With r²SCAN+rVV10, we obtain for Zn2InSbO6 (#146) a formation energy of -1.74 eV per atom. Calculations on Ti2InC (#194) with DFT-r2SCAN yield a formation energy of -0.79 eV per atom. With r²SCAN+rVV10, we obtain for Zr3O2 (R-3c) a formation energy of -2.35 eV per atom. Calculations on alpha-magnesium dichloride with r²SCAN+rVV10 yield a formation energy of -2.23 eV per atom. Measurements on it find a formation enthalpy of -640 kJ/mol (298 K, thermochemical tables). Calculations on Ta2Ge (#62) with DFT-r2SCAN yield a formation energy of -0.38 eV per atom. Calculations on La3SbS6 (Cmc21) with r²SCAN+rVV10 yield a formation energy of -1.94 eV per atom. With r²SCAN+rVV10, we obtain for Cu2InGaS4 (#121) a formation energy of -0.67 eV per atom. With HSEsol, we obtain for BeSe (P63/mmc) a formation energy of -0.45 eV per atom. With DFT-r2SCAN, we obtain for Cu15Al4Sn (P4/mmm) a formation energy of -0.13 eV per atom. Calculations on LuAP perovskite with PBE0 yield a formation energy of -3.45 eV per atom. With DFT-r2SCAN, we obtain for La3Ni6Zn5 (#71) a formation energy of -0.34 eV per atom. With DFT-r2SCAN, we obtain for Hf3AlC2 MAX phase (P63/mmc) a formation energy of -0.91 eV per atom. With DFT-r2SCAN, we obtain for GdTeBr (#59) a formation energy of -1.85 eV per atom. With DFT-r2SCAN, we obtain for tin niobate (#62) a formation energy of -2.52 eV per atom. Calculations on Nb2SbO6F (#74) with r²SCAN+rVV10 yield a formation energy of -2.48 eV per atom. Calculations on Pd2TlTe (Pbcm) with r²SCAN+rVV10 yield a formation energy of -0.31 eV per atom.